Computed values

DFT-LDA gives NbO in Pm-3m a V/N of 12 Å³/atom. When it is measured, the volume is 12.44 Å³/atom (diffraction). PET-OMat-S (machine-learned potential) predicts that EuGe2-type calcium disilicide in P-3m1, #164 has a V/N of 21 Å³/atom. In the lab, CaSi2 (P-3m1) shows a volume of 22.25 Å³/atom (diffraction). GGA-PBEsol gives cesium hexafluorobromate in R-3, #148 a V/N of 18 Å³/atom. Experimentally, it has a volume of 17.48 Å³/atom (diffraction). DFT-LDA predicts that rock-salt TaC in Fm-3m (-0.8% biaxial strain in the (001) plane) has a V/N of 11 Å³/atom. When unstrained TaC (Fm-3m) is measured, the volume is 11.04 Å³/atom (diffraction). GGA-PBEsol gives hexagonal diamond silicon in P6_3/mmc, #194 (+0.8% uniaxial strain along [11-20]) a V/N of 20 Å³/atom. In the lab, unstrained Si (Fd-3m) shows a volume of 20.02 Å³/atom (diffraction). SevenNet-l3i5 (machine-learned potential) predicts that AlB2-type NbB2 in P6/mmm (at 6 GPa) has a V/N of 9 Å³/atom. AM05 predicts that Cu5Ca in P6/mmm, #191 has a V/N of 15 Å³/atom. r²SCAN gives HgNa2O2 in I4/mmm, #139 (-4.5% biaxial strain in the (001) plane) a V/N of 14 Å³/atom. Experiment gives unstrained HgNa2O2 (I4/mmm) a volume of 15.58 Å³/atom (diffraction). GGA-PBEsol gives Rb in Fm-3m a V/N of 87 Å³/atom. Experimentally, Rb (Im-3m) has a volume of 88.37 Å³/atom (77 K, diffraction). r²SCAN predicts that AlBP2 in P3m1 (+1.5% uniaxial strain along [1-100]) has a V/N of 16 Å³/atom. PET-OMAD-S (machine-learned potential) predicts that Hg2TeS in P-4m2 has a V/N of 30 Å³/atom. r²SCAN predicts that Ga2Y in P6/mmm, #191 (at 2 GPa) has a V/N of 20 Å³/atom. In experiments on Ga2Y (P6/mmm) at ambient pressure, the volume is 21.05 Å³/atom (diffraction). GGA-PBE gives Zn5Sr in P6/mmm, #191 a V/N of 19 Å³/atom. As measured, Zn5Sr (Pnma) has a volume of 19.59 Å³/atom (diffraction). GGA-PBEsol predicts that cubic cesium cadmium chloride in Pm-3m, #221 has a V/N of 28 Å³/atom. Measurements on it find a volume of 28.12 Å³/atom (diffraction). PW91 predicts that rock-salt scandium nitride (+0.75% biaxial strain in the (001) plane) has a V/N of 12 Å³/atom. Experiment gives unstrained ScN (Fm-3m) a volume of 11.39 Å³/atom (diffraction). PET-OMat-S (machine-learned potential) gives 3C-silicon carbide in F-43m, #216 (-2% uniaxial strain along [110]) a V/N of 10 Å³/atom. Experimentally, unstrained SiC (F-43m) has a volume of 10.35 Å³/atom (diffraction). DFT-LDA predicts that rock-salt zirconium carbide has a V/N of 12 Å³/atom. When it is measured, the volume is 12.98 Å³/atom (298 K, diffraction). r²SCAN+D4 predicts that AlB2P2As in I-4m2, #119 (+1.5% uniaxial strain along [001]) has a V/N of 15 Å³/atom. r²SCAN predicts that Zr2CN in P-6m2 has a V/N of 13 Å³/atom. rigid-ion Morse (force field) predicts that ZnMgO2 in R3m, #160 (+1.5% uniaxial strain along [11-20]) has a V/N of 12 Å³/atom. GGA-PBEsol gives cubic lithium antimonide (-0.5% uniaxial strain along [111]) a V/N of 17 Å³/atom. When unstrained Li3Sb (Fm-3m) is measured, the volume is 17.75 Å³/atom (diffraction). PET-OMAD-S (machine-learned potential) gives α-quartz silica (at 4 GPa) a V/N of 12 Å³/atom. In experiments on SiO2 (P3221) at ambient pressure, the volume is 12.55 Å³/atom (diffraction). SCC-DFTB (tight binding) predicts that Ag in Fm-3m has a V/N of 19 Å³/atom. Experimentally, it has a volume of 17.05 Å³/atom (293 K, diffraction). vdW-DF2 gives wulfenite (PbMoO4) in I41/a a V/N of 16 Å³/atom. In experiments on it, the volume is 14.88 Å³/atom (diffraction).